Computed values

Within r2SCAN, rock-salt NaCl (Fm-3m) is found to have a magnetic moment of 0.00 μB/atom.

Na2RaSrAs2 (P4/nmm) was studied in HSE06, where its calculated least direct gap equals 1.03 eV.

Y2Be2SiO7 (P-421m) was studied in LDA, where its magnetic moment equals 0.00 μB/atom.

Within r2SCAN, Rb2NaVO4 (P21/m) is found to have an electron self-trapping energy of 0.89 eV, a depth of the self-trapped electron's level of 2.00 eV and a depth of the level of an electron self-trapped on V of 2.00 eV.

SrAlO(BO3) (Pccn) was studied in r2SCAN, where its formation energy equals -3.06 eV/atom.

Within an optimally tuned hybrid (PBE-based), Na2GeTeO6 (R3) is found to have a tuned share of exact exchange at short range of 27.1 % and a spread of the Wannier function that it's tuned on of 0.86 Å².

Within r2SCAN, AcPd2Cd2 (I4/mmm) is found to have a density of 9.62 g/cm³, an energy above competing phases of 0 meV/atom, a cohesive energy of 3.40 eV/atom and a states at Fermi level of 0.44 per eV per atom.

Bi2SiO5 (Cmc21) was studied in r2SCAN, where its formation energy equals -1.99 eV/atom.

Within r2SCAN, Mg10Pd9Au2 (I4mm) is found to have a magnetic moment of 0.00 μB/atom.

The (110) surface of LaNiSi2 (Cmcm) (no spin) was studied in r2SCAN, where its surface energy equals 1.35 J/m2.

Within HSE06, Ba2TeF2 (P-3m1) is found to have a calculated least direct gap of 3.07 eV.

Within HSE06, Ca3InP3 (Pnma) is found to have a calculated band gap of 1.68 eV.

Within HSE06, BaHCl (P4/nmm) is found to have a calculated band gap of 4.36 eV.

Ba3In2O5Cl2 (I4/mmm) was studied in r2SCAN, where its volume equals 18.9 Å³/atom. Experiment gives Ba3In2O5Cl2 (I4/mmm) a volume of 18.64 Å³/atom (diffraction).

Within r2SCAN, Pd2In3Sn (P-4m2) is found to have a formation energy of -0.46 eV/atom.

HfN on 2.2 nm HfO2 and 0.7 nm SiO2, oxygen plane with 1 C and 2 N was studied in PBEsol rigid separation, where its work of separation equals 8.38 J/m².